Formula & Space group & System & measured & Functional & Result \\
\hline
Hf$_6$ReZn$_5$ & Cmmm, no. 65 & (010) surface plane & - & PBEsol & vacuum work function 4.37 eV \\
Pt8Sn & P-31m & (2-1-11) surface & - & r2SCAN & vacuum work function 5.49 eV \\
tetragonal LaOF & P4/nmm & (101) surface & - & r2SCAN & surface energy σ 0.66 J m⁻² \\
Ta$_8$GeSiSb$_4$N$_2$ & I422, no. 97 & - & - & r2SCAN & net magnetization 0.00 μB per atom \\
Ca14Ac7P6NI28 & P3 & - & - & r2SCAN & density 4.40 g/cm3; energy relative to the most stable decomposition products 45 meV/atom; E$_{coh}$ per atom 3.82 eV/atom \\
Ca2GeO4 & Pbca & - & Ca2GeO4 (Pnma): volume = 14.46 Å³/atom (295 K, diffraction) & r2SCAN & mean atomic volume 11.7 Å3/atom \\
ZnB6N6 & No. 2 & - & - & r2SCAN & ΔE$_f$ -1.19 eV/atom \\
Tl$_{11}$CuPa$_4$F$_{32}$ & Cm, no. 8 & - & - & PBE0 & mean atomic volume 20.4 Å3/atom \\
SeO$_2$ & Pbcm, no. 57 & - & SeO2 (downeyite, P42/mbc): density = 4.15 g/cm³ & r2SCAN & density 4.15 g/cm3; energy relative to the most stable decomposition products 36 meV/atom; E$_{coh}$ per atom 3.41 eV/atom \\
CsK3Si2As4 & Cm & - & - & r²SCAN+rVV10 & mean atomic volume 30.7 Å3/atom \\
Sc$_3$NiPt$_2$ & P$\bar{3}$m1, no. 164 & (21$\bar{3}$2) surface plane, without spin polarization & - & r2SCAN & surface energy σ 1.50 J m⁻² \\
ZnGeN2 & P-4m2 & - & - & HSE06 & net magnetization 0.00 μB per atom \\
Ba$_3$AlTe$_4$Br & I4/mcm, no. 140 & neutral Br vacancy defect (v$_{\mathrm{Br}}$), bromine-rich environment & - & r²SCAN+rVV10 & E$_{form}$ 4.04 eV \\
CaHf$_4$O$_9$ & P$\bar{1}$, no. 2 & - & - & HSE06 & calculated band gap E$_g$ 6.20 eV \\
Ti$_4$Pt$_2$C$_2$N & P$\bar{3}$m1, no. 164 & - & - & PBEsol & mean atomic volume 11.6 Å3/atom \\
Na2GeSe3 & Cmc21 & - & - & r²SCAN+rVV10 & lowest hole effective mass in any crystal direction 0.78 m_0; largest principal effective mass of holes 1.96 m_0; splitting between the spin-up and spin-down valence band maxima 0.00 eV; splitting between the top two valence bands at the VBM 0.01 eV \\
In3AsS3 & R-3m & - & - & r²SCAN+rVV10 & ΔE$_f$ -0.62 eV/atom \\
Y$_2$ScPt$_7$P$_3$ & I$\bar{4}$m2, no. 119 & (116) surface plane & - & r2SCAN & surface energy σ 1.28 J m⁻² \\
Hg$_3$Ga$_2$S$_6$ & C2, no. 5 & without spin polarization & - & r2SCAN & calculated smallest direct band-gap energy E$_g$,dir 1.38 eV \\
KScTe$_2$ & Fd$\bar{3}$m, no. 227 & - & - & r²SCAN+rVV10 & density 4.44 g/cm3; E$_{coh}$ per atom 3.96 eV/atom \\
Ir$_2$TaO$_6$ & P4$_2$/mnm, no. 136 & (100) surface plane & - & r2SCAN & surface energy σ 1.84 J m⁻² \\
NiCoO$_2$ & C2/m, no. 12 & (10$\bar{1}$) surface plane & - & r2SCAN & surface energy σ 1.24 J m⁻² \\
NaCuTa$_2$S$_4$ & R3m, no. 160 & - & - & HSEsol & mean atomic volume 16.5 Å3/atom \\
tetragonal scheelite BiVO$_4$ & - & - & - & G₀W₀@r²SCAN, before the exciton & calculated G0W0 band gap without excitonic effects 3.50 eV \\